{"compound": "zinc blende BSb", "method": "GW (G₀W₀@PBE)", "theoretical band gap [eV]": 1.13}
{"compound": "rhombohedral FeBiO3", "system": "+3.6% biaxial strain in the (0001) plane, other dimensions held", "method": "WC", "theoretical band gap [eV]": 0.91}
{"compound": "cesium chromium sulfide CsCrS2", "space_group": "R-3m", "method": "hybrid DFT (HSE06)", "theoretical band gap [eV]": 2.23}
{"compound": "titanium molybdenum rhenium sulfide TiMo2ReS8", "space_group": "P3m1", "system": "+2% biaxial strain in the (0001) plane", "method": "PBE+D3(BJ)", "theoretical band gap [eV]": 0.00}
{"compound": "magnesium gallium antimonide Mg4GaSb", "space_group": "R-3m", "method": "optB88-vdW", "theoretical band gap [eV]": 0.00}
{"compound": "B2AlSb3", "space_group": "P3m1", "method": "PBEsol+D3(BJ)", "theoretical band gap [eV]": 0.00}
{"compound": "1T-HfSe2", "system": "-1.5% uniaxial strain along [11-20], other dimensions held", "method": "DFT-LDA", "theoretical band gap [eV]": 0.00, "expt.": "unstrained HfSe2 (P-3m1): band gap = 1.31 eV (20 K, transmittance and thermoreflectance)"}
{"compound": "beryllium chloride BeCl2", "space_group": "P-3m1", "method": "PBE+D3(BJ)", "theoretical band gap [eV]": 5.81}
{"compound": "Al2B4N3P3", "space_group": "Amm2", "method": "HSE06@PBE", "theoretical band gap [eV]": 1.04}
{"compound": "SnGeSi6", "space_group": "R3m", "system": "at 1 GPa", "method": "GW (G₀W₀@PBE)", "theoretical band gap [eV]": 0.57}
{"compound": "PbTiO3", "space_group": "R3m", "method": "PBE0", "theoretical band gap [eV]": 4.03}
{"compound": "lithium tantalum niobium oxide Li2TaNbO6", "space_group": "R-3", "system": "+2.4% biaxial strain in the (0001) plane", "method": "PW91", "theoretical band gap [eV]": 2.70}
{"compound": "InSbSe2Te", "space_group": "R3m", "method": "PBE+D3(BJ)", "theoretical band gap [eV]": 0.28}
{"compound": "Ti3Mo2Cu5 intermetallic", "space_group": "P3m1", "system": "at 15 GPa", "method": "AM05", "theoretical band gap [eV]": 0.00}
{"compound": "manganese iron phosphide Mn3FeP4", "space_group": "Pm", "method": "MS2", "theoretical band gap [eV]": 0.00}
{"compound": "Sn2OH2", "space_group": "C2/m", "method": "HSE06@PBE", "theoretical band gap [eV]": 0.79}